H-type lanthanum pyrosilicate | r2SCAN | length of lattice vector a: 6.820 Å | lattice parameter b: 6.875 Å | lattice parameter c: 12.52 Å [lab value: a = 6.811, b = 6.866, c = 12.502 Å (single crystal, single-crystal diffraction, on the paper's own axes)]